pyrite-type rhodium diselenide (space group Pa-3) by PBE+D3 → cell volume per atom 18.1 Å³/atom [experimental value: volume = 17.84 Å³/atom (diffraction)]
double perovskite Ca2InNbO6 by r²SCAN → high-frequency dielectric constant ε_∞ 4.37
B11 TiAu (space group P4/nmm) by MS2 → cell parameter a 3.307 Å, c-axis lattice parameter 6.044 Å [experimental value: a = 3.33 Å (TiCu type (B11), room-temperature phase)]
orthorhombic bismuth orthoniobate by PBE0 → ε(0) 49.2 [experimental value: static permittivity = 41.5 (ceramic, microwave, with 0.4 wt% B2O3 sintering aid, sintered 960 C)]
rock-salt ytterbium monoarsenide by r2SCAN+rVV10 → cell volume per atom 23.7 Å³/atom [experimental value: volume = 23.12 Å³/atom (diffraction)]
barium nickel tetrafluoride (space group Cmc21) by HSE → cell volume per atom 14.9 Å³/atom [experimental value: volume = 14.59 Å³/atom (296 K, diffraction)]
cesium vanadium trioxide (space group Pbcm) by HSE (remark: it relaxed far from the starting structure) → cell parameter a 5.877 Å, cell parameter along the b axis 13.247 Å, c-axis lattice parameter 5.688 Å [experimental value: a = 5.393, b = 12.249, c = 5.786 Å (diffraction, on the paper's own axes)]
Cs2SnP2Se6 (space group P21/c) by vdW-DF-cx → cell volume per atom 32.2 Å³/atom [experimental value: volume = 32.97 Å³/atom (293 K, diffraction)]